- H-lanthanum orthoborate: r2SCAN meta-GGA specific heat c$_v$ at 298 K 0.423 kJ/(kg K)
- MgCu₂SiTe₃S (space group #8): HSE06 + spin-orbit coupling undoped Seebeck coefficient α at 900 K (scattering rate ∝ DOS) -453 μV/K
- monoclinic RhSbS$_4$ (space group No. 12), temperature: 300 K: r²SCAN+rVV10 50% quantile of the κ$_L$-weighted phonon frequency distribution for a 100 nm grain size 94 cm⁻¹, 90% quantile of the κ$_L$-weighted phonon frequency distribution for a 100 nm grain size 164 cm⁻¹
- caesium silver indium chloride double perovskite (space group No. 225), conduction electrons: r²SCAN + spin-orbit coupling highest power factor normalised by the relaxation time at room temperature 2.3 ×10¹⁰ W/(m K² s), highest power factor normalised by the relaxation time at 600 K 6.3 ×10¹⁰ W/(m K² s), highest power factor normalised by the relaxation time at 900 K 11 ×10¹⁰ W/(m K² s)
- orthorhombic GaF$_3$ (gallium(III) fluoride) (space group No. 63): r2SCAN meta-GGA 1D u$_{rms}$(Ga) at 298 K 0.072 angstrom, 1D u$_{rms}$(F) at 298 K 0.103 angstrom
- rhombohedral InS (indium(II) sulfide) (space group No. 160): r2SCAN meta-GGA (remark: without LO-TO splitting) highest phonon wavenumber at q = 0 (without LO–TO splitting) 271 cm⁻¹; vs experiment: InS (Pnnm): highest zone-centre phonon = 317.6 cm⁻¹ (single crystal, 300 K, Raman scattering)
- orthorhombic black elemental phosphorus, holes: HSE06 + spin-orbit coupling thermopower S with 1e+18 carriers/cm³ at room temperature 346 μV/K, thermopower S with 1e+19 carriers/cm³ at room temperature 163 μV/K, thermopower S with 1e+20 carriers/cm³ at room temperature 46 μV/K
- triclinic Sr$_2$V$_2$O$_7$ (distrontium divanadate) (space group No. 2), temperature: 300 K: r2SCAN meta-GGA percentage ratio of third-order to harmonic forces under classical thermal sampling 15, % of heat-carrying phonon scattering from 4ph processes 16, percentage contribution of tunneling to thermal conductivity 21
- rhombohedral Y$_2$MnSnO$_6$ (space group No. 146): r²SCAN+U average vibrational frequency of the yttrium atoms 186 cm⁻¹, average vibrational frequency of the manganese atoms 188 cm⁻¹, average vibrational frequency of the tin atoms 210 cm⁻¹, average vibrational frequency of the oxygen atoms 409 cm⁻¹
- ABW-type LiZnPO$_4$·H$_2$O, holes: r²SCAN + spin-orbit coupling (remark: The holes are so heavy that they may hop rather than move in bands, which the calculation assumes) thermopower S with 1e+18 carriers/cm³ at 900 K 841 μV/K, thermopower S with 1e+19 carriers/cm³ at 900 K 642 μV/K, thermopower S with 1e+20 carriers/cm³ at 900 K 444 μV/K, thermopower S with 1e+21 carriers/cm³ at 900 K 245 μV/K
- alpha-zirconium, temperature: 600 K: r2SCAN meta-GGA (remark: metallic, and in good metals electrons carry most of the heat; by r2SCAN, their part is 17 W/(m K) at 300 K; the lattice part leaves out scattering by electrons, so may be too high) lattice thermal conductivity κ$_L$ 6.0 W/mK, lattice thermal conductivity κ$_{pure}$ of isotopically pure material 6.2 W/mK, lattice thermal conductivity at a crystallite size of 100 nm 5.3 W/mK, phonon thermal diffusivity D$_{ph}$ 3.5 mm²/s, C$_V$ 1.75 MJ/(m³ K), heat-capacity-weighted anharmonic phonon linewidth as a percentage of frequency 2.8
- zircon-type calcium chromate(VI), temperature: 300 K: r2SCAN meta-GGA lattice thermal conductivity κ$_L$ 5.2 W/mK, lattice thermal conductivity κ$_{pure}$ of isotopically pure material 5.2 W/mK, lattice thermal conductivity at a crystallite size of 100 nm 4.1 W/mK, phonon thermal diffusivity D$_{ph}$ 2.3 mm²/s, C$_V$ 2.22 MJ/(m³ K), heat-capacity-weighted anharmonic phonon linewidth as a percentage of frequency 3.0